When Mn$_3$SnC in Pm$\bar{3}$m is calculated with RPBE, the magnetic moment is 0.66 μB/atom. In the lab, it shows a saturation moment per atom of 0.42 μB (perovskite, ferromagnetic, per Mn atom). When Sn2S3Se in Imm2 (+1.5% biaxial strain in the (001) plane) is calculated with PET-OMat-S (machine-learned potential), the volume is 25.6 Å³/atom. When zinc-blende aluminium arsenide in F$\bar{4}$3m is calculated with DFT-PBE, the mean electronic relative permittivity is 9.533. In experiments on it, the electronic permittivity is 8.16 (300 K). When Cu3Au-type MnNi$_3$ is calculated with DFT-PBEsol, the volume is 10.8 Å³/atom. In the lab, it shows a volume of 11.60 Å³/atom (diffraction). We ran DFT (r2SCAN) on NaMnH$_3$ in Pm$\bar{3}$m (remark: not the ground state) and found that its electron effective mass is 1.19 m_e. We ran HSE06@PBE on In$_4$N$_3$Cl$_3$ in Cm (-1% biaxial strain in the (001) plane) (remark: doubtful: the step to a band edge, which was taken from another method's bands, may not hold here) and found that its calculated smallest direct gap is 0.669 eV. We ran SevenNet-0 (machine-learned potential) on ZrTiSi4 in Amm2 and found that its volume is 15.7 Å³/atom. When zirconium disulphide (ZrS$_2$) in P$\bar{3}$m1 is calculated with PBE+D3(BJ), the volume is 21.8 Å³/atom. When Ni$_3$Si$_5$As in P3m1 is calculated with DFT-PBEsol, the volume is 13.7 Å³/atom. When zabuyelite (dilithium carbonate) is calculated with SevenNet-0 (machine-learned potential), the volume is 10.3 Å³/atom. Experiment gives it a volume of 9.74 Å³/atom (diffraction). When α-aluminum(III) oxide (at 7.5 GPa) is calculated with HSE06@PBE, the calculated smallest direct gap is 8.354 eV. As measured, Al2O3 (α, R-3c) at ambient pressure has a band gap of 8.8 eV (300 K). We ran DFT (LDA) on Cs$_2$PbSnI$_6$ in P4/m (at 4 GPa) and found that its volume is 38.3 Å³/atom. We ran DFT-PBEsol on ordered Sc$_{0.875}$Al$_{0.125}$N in Fmm2 and found that its hole mass (harmonic mean over directions) is 0.362 m_e. When CrVP2 in P-3m1 is calculated with DFT-PBE, the density of states within about 0.2 eV of the Fermi level is 0.468 states/eV per atom and the mean Fermi velocity is 3.085 10⁵ m/s. When BST 50/50 (BaSrTi$_2$O$_6$) in P4mm (+1.2% uniaxial strain along [100]) is calculated with rigid-ion Morse (force field) (remark: without LO-TO splitting), the highest zone-center phonon is 695 cm-1. We ran DFT-PBE on NbN in I41md (+2% biaxial strain in the (100) plane) and found that its energy relative to the unstrained cell is 18.71 meV/atom and its mean in-plane stress, positive in tension is 13.46 GPa. We ran MACE-MPA-0 (machine-learned potential) on Ca4SbBiO in I4mm and found that its elastic constant C44 is 29.28 GPa. We ran DFT (r2SCAN) on Cd$_4$P$_6$ICl in C2 (+0.8% biaxial strain in the (010) plane) and found that its lattice constant a is 8.257 Å, its lattice constant b is 9.165 Å, its lattice constant c is 7.627 Å, its density is 4.662 g/cm³, its mean distance to the nearest neighbour is 2.436 Å and its shortest distance from P to its first shell of neighbours is 2.188 Å. When FeSbI in Pmn2$_1$ is calculated with DFT-PBEsol (remark: doubtful: the gap is so narrow that the bands may be inverted), the hole mass (harmonic mean over directions) is 0.667 m_e. We ran DFT-PBEsol on ordered W$_{0.5}$Mo$_{0.5}$O$_3$ in P4cc (-1% biaxial strain in the (001) plane) (remark: doubtful: the result may have an error that comes from the set-up or the analysis) and found that its electron effective mass is 0.26 m_e. We ran HSE06@PBE on GeSi5N8 in Pm (+2.4% biaxial strain in the (010) plane, other dimensions held) and found that its calculated smallest direct gap is 5.065 eV. We ran PBE0@PBE on Bi$_3$AlO$_6$ in R3 (+3% biaxial strain in the (0001) plane, other dimensions held) and found that its calculated smallest direct gap is 4.273 eV. When cubic BaCl2 in Fm-3m (+1% uniaxial strain along [001]) is calculated with DFT (LDA), the hole mass (harmonic mean over directions) is 1.043 m_e, the energy relative to the unstrained cell is 0.381 meV/atom and the uniaxial stress, positive in tension is 0.442 GPa. We ran PET-OMat-S+D3(BJ) (machine-learned potential) on Bi$_3$InSe$_3$Te$_3$ in R3m and found that its volume is 30.0 Å³/atom. When Pb$_4$Zn$_4$S$_3$Te$_5$ in P3m1 is calculated with MACE-MPA-0 (machine-learned potential), the volume is 33.3 Å³/atom. We ran DFT (LDA) on InGaAl2N4 in No. 187 (at 2 GPa) and found that its electron effective mass is 0.18 m_e. We ran DFT-PBEsol on an atomically thin sheet of indium(II) selenide (InSe) and found that its electron affinity is 4.37 eV. We ran rev-vdW-DF2 on ordered Hf$_{0.25}$Zr$_{0.75}$Si in Pm and found that its formation energy is -0.91 eV/atom. When Al2SeS in P3m1 (+4.5% biaxial strain in the (0001) plane) is calculated with PBE+D3(BJ), the volume is 24.4 Å³/atom. We ran DFT (LDA) on α-titanium (remark: without LO-TO splitting) and found that its highest zone-center phonon is 204 cm-1. When CaCuO2 in P4/mmm (-4.5% biaxial strain in the (100) plane) is calculated with PET-MAD-S 1.6 (machine-learned potential), the energy relative to the unstrained cell is 41.07 meV/atom and the mean in-plane stress, positive in tension is -14.05 GPa. When SnZrS$_2$Te$_2$ in P$\bar{6}$m2 is calculated with r2SCAN+rVV10, the volume is 26.5 Å³/atom.